compound  space group  case  theory  remark  result  experiment
Ni2VZn  P4/mmm  -  SCAN+rVV10  -  volume per atom 11.4 Å^3/atom  -
KF  Fm-3m  +0.8% biaxial strain in the (111) plane  HSE06  -  volume per atom 19.6 Å^3/atom  unstrained KF (Fm-3m): volume 19.11 Å³/atom (diffraction)
V4AlC2P  P-6m2  -  GGA-PBEsol  -  bulk resistivity at room temperature 15.7 μΩ cm  -
LiLaPtSn  F-43m  -  PET-OMAD-S (machine-learned potential)  -  longitudinal sound velocity vl (polycrystalline) 3.507 km/s; aggregate shear-wave velocity VS 1.531 km/s; Debye temperature derived from elastic moduli 188.2 K  -
MgNi5  Cmmm  -  MACE-MPA-0 (machine-learned potential)  -  G_VRH 68.79 GPa; E_VRH 177.7 GPa; Poisson's ratio (Voigt–Reuss–Hill average) 0.292; longitudinal sound velocity vl (polycrystalline) 5.590 km/s; aggregate shear-wave velocity VS 3.031 km/s; Debye temperature derived from elastic moduli 443.0 K  -
Bi2GaSbSnZn  Imm2  -  HSE06  -  volume per atom 32.9 Å^3/atom  -
tetragonal barium tungstate  -  -  r²SCAN+rVV10  -  volume per atom 16.5 Å^3/atom  -
Lu10CuAu  I4/mmm  -  LDA (VWN)  -  electronic density of states near the Fermi level (within about 0.4 eV) 1.293 states/eV per atom  -
CaCsF6Sc  P-6  -  LDA  -  G_VRH 34.57 GPa; E_VRH 92.71 GPa; C11 119.3 GPa; C12 74.76 GPa; C13 79.44 GPa  -
La2O6SrZr  R3  -  GGA-PBEsol  -  lowest Γ-point phonon frequency excluding acoustic modes (imaginary reported as negative) 113.8 1/cm; mean electronic dielectric constant ε∞ 4.448; mean long-wavelength refractive index 2.109; Δn (ne − no) -0.057  -
BiInO3  R-3  at p = 2 GPa  HSE06  -  calculated band gap Eg 2.91 eV  -
CaCrF6In  P312  same cell size and shape as CaInVF6  GGA-PBEsol  -  net magnetization 0.33 Bohr magnetons per atom  -
Br6Cu2Te  R-3  -  r²SCAN+D3(BJ)  doubtful  harmonic mean of the directional hole effective masses 2.069 m₀  -
Al4As3InN2  I-4m2  -  LAK  -  formation energy -0.48 eV atom⁻¹  -
CMoN3Ti3  R3m  -  GGA-PBEsol  -  volume per atom 9.5 Å^3/atom  -
BiCa4OP  I4mm  -  mBEEF  -  harmonic mean of the directional hole effective masses 0.343 m₀  -
In2SSn  I-42d  -  r²SCAN  -  volume per atom 31.1 Å^3/atom  -
NiSi2 (nickel disilicide)  Fm-3m  -  revTPSS  -  electronic density of states near the Fermi level (within about 0.2 eV) 0.305 states/eV per atom; mean carrier speed at the Fermi energy 6.340 10⁵ m/s  -
AsHRa  R3m  -  r²SCAN+D3(BJ)  doubtful  mean electronic dielectric constant ε∞ 6.020; mean long-wavelength refractive index 2.454  -
Pb4MgS5  R-3m  at 2 GPa  HISS  -  calculated band gap Eg 0.76 eV  -
CaCu2Ga4Y  Amm2  -  PET-OMat-S (machine-learned potential)  -  lowest Γ-point phonon frequency excluding acoustic modes (imaginary reported as negative) 81.25 1/cm  -
3R-indium monoselenide  -  shear strain of +2.25% between the [1-100] and [11-20] directions  DD-RSH-CAM  -  calculated band gap Eg 1.49 eV  unstrained InSe (rhombohedral, R3m): band gap 1.32 eV (indirect)
La2NiZnSi2  Pmm2  -  r²SCAN  -  mass per unit volume 5.870 g/cm^3; average distance from each atom to its closest neighbor 2.630 Å; cell parameter a 4.147 Å; b-axis lattice constant 4.339 Å; lattice constant c 7.203 Å; ⟨d⟩ from the La site to its 12 NNs 3.234 Å  -
BiTeY2  R-3m  -  GGA-PBEsol  -  C13 50.79 GPa; C33 87.74 GPa; C44 54.00 GPa; Poisson's ratio (Voigt–Reuss–Hill average) 0.277; longitudinal sound velocity vl (polycrystalline) 3.842 km/s; aggregate shear-wave velocity VS 2.135 km/s  -